Simulation summary

| compound | symmetry | case | lab value | method | remark | result |
|---|---|---|---|---|---|---|
| Hf2TiC3 | I4/mmm | - | - | PET-OMAD-S (machine-learned potential) | without LO-TO splitting | highest Γ-point phonon frequency 705 1/cm |
| W | Im-3m | +0.5% uniaxial strain along [111] | - | r²SCAN | - | bulk resistivity × MFP, basal plane 8.912 10⁻¹⁶ Ω m²; ρλ figure of merit for c-axis transport 9.038 10⁻¹⁶ Ω m²; strain energy 0.288 meV/atom; applied uniaxial stress (σ > 0 for tension) 1.435 GPa |
| monoclinic KNaTl₂I₄ | P2/m | - | - | r²SCAN | - | harmonic mean of the directional hole effective masses 0.805 mₑ |
| orthorhombic Ir₂Pt | Immm | - | - | r²SCAN | - | mean atomic volume 14.5 Å³ per atom |
| tetragonal TiNb₂Sb | P4₂/mmc | - | - | HSEsol | - | theoretical band gap Eg 0.00 eV |
| trigonal BeZnSeTe | P3m1 | under 1 GPa pressure | - | DD-RSH-CAM | - | theoretical band gap Eg 2.66 eV |
| AgInSe2 | R-3m | +1.5% uniaxial strain along [1-100], other dimensions held | - | r2SCAN+rVV10 | - | DOS within ~0.2 eV of EF 0.219 states/eV per atom; ⟨vF⟩ 3.544 10⁵ m/s; strain energy 1.726 meV/atom; applied uniaxial stress (σ > 0 for tension) 1.649 GPa |
| orthorhombic Hg₃SSeTe | Imm2 | - | - | PBEsol | - | E_f -0.17 eV per atom |
| Ti4GaIn | P-6m2 | - | - | HSE06 | without LO-TO splitting | highest Γ-point phonon frequency 305 1/cm |
| orthorhombic MgZn | Cmmm | - | - | r2SCAN-L | - | DOS within ~0.4 eV of EF 0.302 states/eV per atom |
| monoclinic Hg₂WO₄ (mercurous tungstate) | C2/c | - | - | HSE06 | - | mean atomic volume 16.8 Å³ per atom |
| rhombohedral Sr₂AsCl | R3̄m | - | - | r²SCAN | - | total (electronic + ionic) dielectric constant 12.9 |
| tetragonal Hf₃ZrC₂N₂ | P4/mmm | - | - | LDA | - | DOS within ~0.2 eV of EF 0.215 states/eV per atom |
| Hf2RuCu | Fm-3m | - | - | HLE17 | - | DOS within ~0.2 eV of EF 0.798 states/eV per atom; ⟨vF⟩ 3.485 10⁵ m/s |
| rhombohedral Ca₂AuB | R3m | - | - | PBEsol | - | intrinsic resistivity at 300 K 29.0 μΩ-cm |
| orthorhombic SnHf₂SiO₈ | Cmmm | - | - | SG4 | - | mean atomic volume 11.1 Å³ per atom |
| tetragonal GaAl₂Sb₃ | I4̄m2 | under 1 GPa pressure | - | PET-OMat-S (machine-learned potential) | - | wavenumber of the lowest-lying optical phonon at the Brillouin zone centre (negative if imaginary) 58.16 1/cm; direction-averaged lattice contribution to the thermal conductivity at 300 K 30.41 W/m·K; κph(300 K) perpendicular to the c axis 32.81 W/m·K; isotropic average of the lattice thermal conductivity tensor at 300 K in the absence of isotopic disorder 30.92 W/m·K |
| monoclinic Li₂SnGeSe₂S₂ | Cm | - | - | WC | doubtful: it includes the strain energy of another functional's geometry | enthalpy of mixing ΔH_mix from the Cm end members Li₂SnGeS₄ and Li₂SnGeSe₄ -2.859 meV/atom |
| trigonal SnSi₃ | P3m1 | -3% uniaxial deformation along [0001] | - | GW (G₀W₀@r2SCAN) | doubtful | theoretical minimum direct band gap 0.548 eV |
| In5PSb4 | I-4 | - | - | LMBJ | - | harmonic mean of the directional hole effective masses 0.086 mₑ |
| tetragonal Cs₂SrF₄ | I4/mmm | - | - | PBEsol | - | ⟨ε∞⟩ 2.286; long-wavelength index of refraction (isotropic average) 1.512; birefringence Δn (ne − no) 0.019; wavenumber of the lowest-lying optical phonon at the Brillouin zone centre (negative if imaginary) -34.34 1/cm |
| rhombohedral HgIn₄As₄Se | R3m | - | - | PET-OMat-S (machine-learned potential) | - | arithmetic mean of the Voigt and Reuss shear moduli 23.25 GPa; Young's modulus (Voigt–Reuss–Hill average) 59.86 GPa; C11 81.98 GPa; C12 30.11 GPa; C13 26.98 GPa; C33 90.80 GPa |
| Heusler TiCu₂Al | - | (001) in-plane biaxial strain of +1.6% | unstrained TiCu2Al (Fm-3m): volume 13.66 Å³/atom (diffraction) | PBEsol | - | mean atomic volume 13.4 Å³ per atom |
| PtIr2Cu3 | P-6m2 | - | - | r²SCAN | without LO-TO splitting | highest Γ-point phonon frequency 237 1/cm |